With GW (G0W0@PBE), we obtain for MgZnO2 in I-42d, tetragonal a calculated band gap of 3.81 eV. Experiment gives Mg0.5Zn0.5O (alloy) a band gap of 4.5 eV (film).
With M05, we obtain for CdO (cadmium oxide) in F-43m, cubic a calculated band gap of 2.21 eV. In the lab, CdO (Fm-3m) shows an optical gap of 2.5 eV.
With r²SCAN, we obtain for Mo2Al3 in I4/mmm (+1.2% biaxial strain in the (001) plane) a calculated band gap of 0.00 eV.
Calculations on Ga5Al3N8 in R3m, rhombohedral with PBEsol+D3 yield a calculated band gap of 2.23 eV.
With evGW@r2SCAN, we obtain for MgZn3S4 in P-43m, cubic a calculated band gap of 4.19 eV. When Zn0.75Mg0.25S (alloy, P63mc) is measured, the band gap is 3.95 eV (film, 300 K, optical transmission).
Calculations on SnAs4Se7 in P-3m1, trigonal (+2.4% uniaxial strain along [11-20]) with B1WC (remark: doubtful) yield a calculated band gap of 0.64 eV.
With r2SCANh, we obtain for KInAs in C2/m, monoclinic a calculated band gap of 1.09 eV.
With M11, we obtain for Ba2HfSTe2Se in Immm, orthorhombic (+0.8% biaxial strain in the (010) plane) a calculated band gap of 5.42 eV.
Calculations on Pd5PbGe in P4/mmm with HSEsol yield a calculated band gap of 0.00 eV.
Calculations on Ca2TaO4 in I4/mmm, tetragonal with PBEsol yield a calculated band gap of 0.00 eV.
Calculations on Sc4In3N7 in I4/mmm, tetragonal (at 12 GPa) with SOGGA11-X yield a calculated band gap of 3.27 eV.
Calculations on Cd4SSeTe2 in P-4m2 with LDA yield a calculated band gap of 0.38 eV.
With LDA, we obtain for C6H8N10O10 in P-1, triclinic (+1.6% biaxial strain in the (010) plane) a calculated band gap of 2.49 eV.
Calculations on Mo3VS8 in Cmcm, orthorhombic with HSE06 yield a calculated band gap of 0.00 eV.
With HSE06, we obtain for Hf2TiNi4Ge4 in Immm (-0.8% uniaxial strain along [010]) a calculated band gap of 0.00 eV.
With TM, we obtain for LaAgSeSO8 in P3m1, trigonal a calculated band gap of 2.77 eV.
With r²SCAN, we obtain for Sc2AsPO6 in R3m, rhombohedral a calculated band gap of 3.91 eV.
Calculations on CoNi2Sb8 in P-1 with LDA (VWN) yield a calculated band gap of 0.00 eV.
Calculations on WRuNi2 in I4/mmm, tetragonal with LDA yield a calculated band gap of 0.00 eV.
With GAM, we obtain for MgPd2O3 in C2/m a calculated band gap of 0.00 eV.
Calculations on TiIrO4 in I41md, tetragonal with HSE06 yield a calculated band gap of 0.00 eV.
With r2SCAN+rVV10, we obtain for Sc5P4S in I4/mmm, tetragonal (at 6 GPa) a calculated band gap of 0.00 eV.
With r²SCAN, we obtain for ε1-copper germanide (+2% biaxial strain in the (001) plane, other dimensions held) a calculated band gap of 0.00 eV.
Calculations on CrPt3 in I4/mmm (spins ferromagnetic) with r²SCAN yield a calculated band gap of 0.00 eV.
Calculations on orthorhombic MnAl6 (+2.4% shear strain between [001] and [100]) with r2SCAN-L yield a calculated band gap of 0.00 eV. Experimentally, unstrained MnAl6 (Cmcm) has a band gap of 0 eV (metallic, no gap).
With PBEsol, we obtain for CsK5As2 in P3m1, trigonal (remark: doubtful: the gap is so narrow that the bands may be crossed or inverted) a calculated band gap of 0.06 eV.
Calculations on ZnS2C2Se6F6 in R-3, rhombohedral with r2SCAN-L (remark: doubtful: the gap is so narrow that the bands may be crossed or inverted) yield a calculated band gap of 0.10 eV.
Calculations on Ag5Cu3 in I4mm, tetragonal (-3% uniaxial strain along [100], other dimensions held) with HSE06 yield a calculated band gap of 0.00 eV.
With HSE06+D3, we obtain for C2H6N10O2 in P-1, triclinic (at 4.5 GPa) a calculated band gap of 4.30 eV.
With HSE06+D3, we obtain for Kr in Im-3m a calculated band gap of 8.64 eV. In experiments on Kr (solid, Fm-3m), the band gap is 11.61 eV.
Calculations on MgTiCl6 in R-3, rhombohedral with HISS yield a calculated band gap of 3.78 eV.
Calculations on WTeO6 in Cmmm, orthorhombic (+1.6% biaxial strain in the (100) plane) with PBE0@PBE yield a calculated band gap of 3.25 eV.